With r2SCAN, we obtain for Ni2GaSb2 [P-3m1] a formation energy of -0.2 eV/atom.
Calculations on CaY14HfON15 [P4mm] with r2SCAN+rVV10 yield a surface energy of the lowest termination of the easiest face of 2.44 J/m².
Calculations on ordered Sr0.25Ca0.75ZrO3 [R3] with r2SCAN yield a formation energy of -3.6 eV/atom.
Calculations on La4Pd6O19 [I23] with r2SCAN yield a bulk modulus of 141 GPa.
With r2SCAN, we obtain for clinopyroxene CaZnGe2O6 [C2/c] a formation energy of -2.2 eV/atom.
Calculations on a (2 2 1)-oriented surface of ordered InSb0.25As0.75 [Cmcm] with r2SCAN+rVV10 yield a surface energy of 0.5 J/m2.
With r2SCAN, we obtain for a (0 0 1)-oriented surface of Sc4ZrC4 [I4/m] a surface energy of 1.3 J/m2.
With r2SCAN+rVV10, we obtain for ordered SnTe0.75S0.25 [R3m] a formation energy of -0.3 eV/atom.
Calculations on TaNbBC [Cmcm] with r2SCAN yield a shear modulus of 179 GPa and a Young's modulus of 445 GPa.
Calculations on MgV2O6 [P-31m] with r2SCAN yield an electronic permittivity by r2SCAN of 7.46.
Calculations on the (001) surface of NiV2O6 [C2/m] with r2SCAN+U yield a surface energy of 0.5 J/m2.
In experiments on Al2Se3 (Cc), the band gap is 3.1 eV. Calculations on Al2Se3 [Cc] with HSE06 yield a calculated band gap of 2.9 eV.
As measured, MnB2 (P6/mmm) has a formation enthalpy of -94.14 kJ/mol (298 K). With r2SCAN, we obtain for ReB2-type MnB2 a formation energy of -0.2 eV/atom.
Experiment gives Sr3Al2N4 (orthorhombic) a density of 4.38 g/cm³ (single crystal, calculated from lattice parameters). Calculations on Sr3Al2N4 [Pnna] with r2SCAN yield a density of 4.39 g/cm³, an energy above competing phases of -31 meV/atom and a cohesive energy of 4.74 eV/atom.
Calculations on the (111) surface of MgAl3 [Pm-3m] with r2SCAN yield a surface energy of 0.8 J/m2.
With r2SCAN, we obtain for Ta2Si3As [P4/nmm] a shear modulus of 117 GPa and a Young's modulus of 287 GPa.
With PET-MAD, we obtain for the (001) surface of Zr4Pt13Au3 [C2/m] an adsorption energy of whole H2O by a learned potential, which relaxed the structures of -0.32 eV.
Calculations on a (21-31)-oriented surface of Mg7TeI12 [R-3] with r2SCAN+rVV10 yield a surface energy of 0.3 J/m2.
Calculations on Hf2GaAl [P21/c] with r2SCAN yield a magnetic moment of 0.0 μB/atom.
Calculations on a (0 0 1)-oriented surface of Nb2WO8 [P2_1/m] with r2SCAN+rVV10 yield a surface energy of 0.8 J/m2.
Calculations on V3AuC2 [P-3m1] with r2SCAN yield a formation energy of -0.5 eV/atom.
With r2SCAN, we obtain for VGeSi [P3212] a mean energy of a set of vacancies of 1.39 eV.
Calculations on RbTi3N4 [P6_3/mmc] with r2SCAN yield a calculated band gap of 0.0 eV.
With r2SCAN, we obtain for a (0001)-oriented surface of Rh5Ge3 [P6_3/mcm] (remark: on (0001), next to Rh) an energy of CH4's fragments side by side in r2SCAN of 0.40 eV.
Calculations on Mo6NiZn3N2 [P2_1] (compare: mixture) with RPBE yield a volume in RPBE of 13.15 Å³ per atom and a formation energy in RPBE of -0.129 eV per atom.
In experiments on CoAs3 (Im-3), the density is 6.82 g/cm³ (skutterudite, 298 K, X-ray density). With r2SCAN+rVV10, we obtain for skutterudite CoAs3 [Im-3] a density of 6.90 g/cm³, an energy above competing phases of -75 meV/atom and a cohesive energy of 3.85 eV/atom.
Calculations on MgRu16Zn2Si [C2/m] with r2SCAN yield a volume of 14 Å³/atom.
With r2SCAN, we obtain for Ac3InN [Pm-3m] a magnetic moment of 0.0 μB/atom.
Calculations on Cu2ZnO4 [Fd-3m] with r2SCAN yield a density of 6.03 g/cm³, an energy above competing phases of -16 meV/atom and a cohesive energy of 3.88 eV/atom.
With r2SCAN, we obtain for a (11-20)-oriented surface of MoBe2 [P6_3/mmc] a work function of 4.8 eV.
With a fit to the RPA's screening (on r2SCAN's bands), we obtain for GeNF [P-3m1] an inverse range of the screening of 1.34 Å⁻¹.
With r2SCAN+rVV10, we obtain for TaSi2N4 [P-6m2] (remark: the magnetic order is undecided) a largest atomic moment of 0.29 μB, a magnetisation of 0.13 T, a size of the spin polarisation at Fermi level of 74 % and a lead of parallel spins over the best other order of 0.1 meV per magnetic atom.